Compound  Symmetry  Case  Theory  Remark  Result  measured
HfIr8  I4/mmm  -  SCAN  -  density of states within about 0.2 eV of the Fermi level 1.042 states/eV per atom  -
MnCo4Pt  P2/m  -  SevenNet-0 (machine-learned potential)  without LO-TO splitting  highest zone-center phonon frequency 303 cm⁻¹  -
FePt2Pd6  C2/m  -  DFT (r2SCAN)  -  density of states within about 0.2 eV of the Fermi level 0.899 states/eV per atom; spin polarisation near the Fermi level -25.09 %; largest spin moment on one atom 3.610 μB  -
Y7Ni2TeSe  Imm2  +1% uniaxial strain along [001]  DFT (PBEsol)  -  energy relative to the unstrained cell 0.548 meV/atom; uniaxial stress, positive in tension 0.670 GPa  -
BiSe2  P-1  at 4 GPa  r²SCAN+D3(BJ)  -  hole mass (harmonic mean over directions) 0.235 m_e  -
InZrN2  Imma  -  MACE-MPA-0 (machine-learned potential)  -  volume 12.8 Å³ per atom  -
MgVSbO6  Cm  -  MVS  doubtful  hole mass (harmonic mean over directions) 6.341 m_e  -
Fe5Co6In  Immm  -1.6% biaxial strain in the (001) plane  DFT (PBEsol)  -  lattice constant a 3.952 Å; lattice constant b 5.660 Å; lattice constant c 12.20 Å; density 9.098 g/cm³; mean distance to the nearest neighbour 2.394 Å; shortest distance from Fe to its first shell of neighbours 2.365 Å  -
SrCu2GeS4  P3_221  +1.5% uniaxial strain along [11-20]  hybrid DFT (HSE06)  -  calculated band gap 2.54 eV  unstrained SrCu2GeS4 (trigonal): band gap = 2.8 eV
NaLi3Au4Br8  R-3m  +1.2% biaxial strain in the (0001) plane  DFT (r2SCAN)  -  energy relative to the unstrained cell 0.540 meV/atom; mean in-plane stress, positive in tension 0.260 GPa  -
Sc2CuS  Cmcm  -  SCAN+rVV10  -  density of states within about 0.2 eV of the Fermi level 0.484 states/eV per atom  -
PtCoO2  R-3m  -2% uniaxial strain along [1-100]  hybrid DFT (HSE06)  -  calculated band gap 0.00 eV  unstrained PtCoO2 (delafossite 3R, R-3m): band gap = 0 eV (metallic, no gap)